DFT results

We ran MACE-MPA-0 (machine-learned potential) on double perovskite MoCoBa2O6 and found that its longitudinal wave speed c_L in a polycrystal is 4.916 km s⁻¹, its aggregate shear-wave velocity V_S is 2.209 km s⁻¹ and its θ_D^el is 307.7 K.

We ran PET-OMat-S (machine-learned potential) on BiIrTi6 (Pm-3) and found that its longitudinal wave speed c_L in a polycrystal is 4.840 km s⁻¹, its aggregate shear-wave velocity V_S is 2.363 km s⁻¹ and its θ_D^el is 306.7 K.

We ran GFN1-xTB (tight binding) on Rh7Ir (Fm-3m) and found that its longitudinal wave speed c_L in a polycrystal is 4.886 km s⁻¹, its aggregate shear-wave velocity V_S is 2.611 km s⁻¹ and its θ_D^el is 357.6 K.

We ran SevenNet-l3i5 (machine-learned potential) on Heusler InPd2Zr and found that its longitudinal wave speed c_L in a polycrystal is 4.344 km s⁻¹, its aggregate shear-wave velocity V_S is 1.680 km s⁻¹ and its θ_D^el is 215.3 K. Experimentally, it has a Debye temperature of 221 K (polycrystal, calorimetric, T^3 term of low-temperature heat capacity in 5 kOe).

When CdAg2SiS2Se2 (C2) is calculated with DFT-PBEsol, the longitudinal wave speed c_L in a polycrystal is 3.975 km s⁻¹, the aggregate shear-wave velocity V_S is 1.789 km s⁻¹ and the θ_D^el is 210.8 K.

We ran DFT-r2SCAN on In3Pu (Pm-3m) (remark: not the ground state; doubtful) and found that its longitudinal wave speed c_L in a polycrystal is 3.232 km s⁻¹, its aggregate shear-wave velocity V_S is 1.913 km s⁻¹ and its θ_D^el is 215.0 K.

When AlIrNbLi (F-43m) is calculated with DFT-PBEsol, the longitudinal wave speed c_L in a polycrystal is 5.809 km s⁻¹, the aggregate shear-wave velocity V_S is 3.271 km s⁻¹ and the θ_D^el is 446.4 K.

We ran SevenNet-0 (machine-learned potential) on TaRu7 (Fm-3m) and found that its longitudinal wave speed c_L in a polycrystal is 4.912 km s⁻¹, its aggregate shear-wave velocity V_S is 1.482 km s⁻¹ and its θ_D^el is 206.5 K.

We ran DFT-PBEsol on rock-salt lanthanum nitride (Fm-3m) and found that its longitudinal wave speed c_L in a polycrystal is 5.618 km s⁻¹, its aggregate shear-wave velocity V_S is 3.140 km s⁻¹ and its θ_D^el is 396.5 K. As measured, it has a Debye temperature of 300 K (B1, calorimetric, computed per mole of metal atoms only, low-temperature specific heat).

We ran DFT-PBEsol on Ir3CoMn4 (I4/mmm) and found that its longitudinal wave speed c_L in a polycrystal is 5.178 km s⁻¹, its aggregate shear-wave velocity V_S is 2.656 km s⁻¹ and its θ_D^el is 377.0 K.

When Ni7Pd5 (Cmmm) is calculated with DFT-PBEsol, the longitudinal wave speed c_L in a polycrystal is 5.432 km s⁻¹, the aggregate shear-wave velocity V_S is 2.671 km s⁻¹ and the θ_D^el is 386.9 K.

When GaW4Te4Se4 (F-43m) is calculated with SevenNet-0 (machine-learned potential), the longitudinal wave speed c_L in a polycrystal is 3.381 km s⁻¹, the aggregate shear-wave velocity V_S is 1.410 km s⁻¹ and the θ_D^el is 165.0 K.

We ran DFT-r2SCAN on NbC (niobium carbide) (F-43m) and found that its longitudinal wave speed c_L in a polycrystal is 7.179 km s⁻¹, its aggregate shear-wave velocity V_S is 3.528 km s⁻¹ and its θ_D^el is 488.1 K. Measurements on NbC (Fm-3m) find a Debye temperature of 761 K (calorimetric, per gram-atom basis, average or preferred value, low-temperature heat capacity).

We ran PET-OMat-S (machine-learned potential) on AlPtLi2 (F-43m) and found that its longitudinal wave speed c_L in a polycrystal is 4.333 km s⁻¹, its aggregate shear-wave velocity V_S is 2.288 km s⁻¹ and its θ_D^el is 317.4 K.

When NiCo7 (Fm-3m) is calculated with SevenNet-0 (machine-learned potential), the longitudinal wave speed c_L in a polycrystal is 5.032 km s⁻¹, the aggregate shear-wave velocity V_S is 2.525 km s⁻¹ and the θ_D^el is 379.6 K.

We ran SevenNet-0 (machine-learned potential) on Zr2Lu2S7 (Fd-3m) (on the lattice of La2Zr2S7) and found that its longitudinal wave speed c_L in a polycrystal is 4.259 km s⁻¹, its aggregate shear-wave velocity V_S is 2.089 km s⁻¹ and its θ_D^el is 238.7 K.

We ran PET-OMat-S (machine-learned potential) on SnCo7 (Fm-3m) and found that its longitudinal wave speed c_L in a polycrystal is 5.282 km s⁻¹, its aggregate shear-wave velocity V_S is 2.822 km s⁻¹ and its θ_D^el is 410.3 K.

We ran DFT-r2SCAN on IrSnSr2O6 (C2/m) and found that its longitudinal wave speed c_L in a polycrystal is 5.654 km s⁻¹, its aggregate shear-wave velocity V_S is 2.617 km s⁻¹ and its θ_D^el is 375.0 K.

When NaCl-type tin monosulfide is calculated with DFT-r2SCAN, the longitudinal wave speed c_L in a polycrystal is 4.474 km s⁻¹, the aggregate shear-wave velocity V_S is 2.543 km s⁻¹ and the θ_D^el is 289.6 K. Experimentally, SnS (Pnma) has a longitudinal speed of sound of 3715 m/s, or 3.715 km/s (ultrasonic pulse echo) and a transverse speed of sound of 1701 m/s (ultrasonic pulse echo). Experimentally, SnS (phase not stated) has a Debye temperature of 270 K (80 K).

We ran SevenNet-l3i5 (machine-learned potential) on SnS2 (tin disulfide) (Fd-3m) and found that its longitudinal wave speed c_L in a polycrystal is 3.897 km s⁻¹, its aggregate shear-wave velocity V_S is 2.206 km s⁻¹ and its θ_D^el is 251.8 K.

We ran PET-OMat-S (machine-learned potential) on TaB12 (Fm-3m) and found that its longitudinal wave speed c_L in a polycrystal is 9.668 km s⁻¹, its aggregate shear-wave velocity V_S is 5.917 km s⁻¹ and its θ_D^el is 990.1 K.

When Ba2KO6I (Fm-3m) is calculated with SevenNet-l3i5 (machine-learned potential), the longitudinal wave speed c_L in a polycrystal is 4.625 km s⁻¹, the aggregate shear-wave velocity V_S is 2.349 km s⁻¹ and the θ_D^el is 306.3 K.

We ran PET-OMAD-S (machine-learned potential) on B2 AlPd (Pm-3m) (on the lattice of PdGa) and found that its longitudinal wave speed c_L in a polycrystal is 5.175 km s⁻¹, its aggregate shear-wave velocity V_S is 2.544 km s⁻¹ and its θ_D^el is 349.9 K.

When NiTa3 (Pm-3n) is calculated with DFT-PBEsol, the longitudinal wave speed c_L in a polycrystal is 4.766 km s⁻¹, the aggregate shear-wave velocity V_S is 2.553 km s⁻¹ and the θ_D^el is 336.9 K.